{"formula": "Pd1 Pt1", "sg": "Pm-3m", "xc": "DFT (LDA)", "V/N [Å^3/atom]": 14.6}
{"formula": "C1 Hf2 N2 V1", "sg": "Immm", "xc": "DFT-PBE", "remark": "doubtful", "V/N [Å^3/atom]": 11.1}
{"formula": "L12 TaIr₃", "sg": "Pm-3m", "xc": "DFT-PBE", "V/N [Å^3/atom]": 15.1, "observed": "volume = 14.70 Å³/atom (diffraction)"}
{"formula": "Zr3Ti3Hg2", "sg": "R32", "xc": "vdW-DF-C09", "V/N [Å^3/atom]": 18.8}
{"formula": "As1 Ca1 Fe2 P1", "sg": "I4mm", "xc": "DFT-PBEsol", "V/N [Å^3/atom]": 14.9}
{"formula": "ScYAl2O6", "sg": "I-42m", "xc": "DFT-r2SCAN", "V/N [Å^3/atom]": 9.7}
{"formula": "Pd1 Pt1 Si2", "sg": "Pmn2₁", "xc": "DFT-PBEsol", "V/N [Å^3/atom]": 14.7}
{"formula": "Ag1 Ga1 Se1 Te1", "sg": "P4/mmm", "xc": "DFT-r2SCAN", "V/N [Å^3/atom]": 22.7}
{"formula": "NaCl-type yttrium monobismuthide", "xc": "DFT-PBEsol", "V/N [Å^3/atom]": 30.3}
{"formula": "Na2Mg2CTe", "sg": "Pmm2", "xc": "DFT-PBEsol", "V/N [Å^3/atom]": 24.0}
{"formula": "Cr2 N3 V1", "sg": "R32", "xc": "DFT-PBE", "V/N [Å^3/atom]": 8.2}
{"formula": "Al3 As4 Ga1", "sg": "R3m", "xc": "GFN1-xTB (tight binding)", "V/N [Å^3/atom]": 22.3}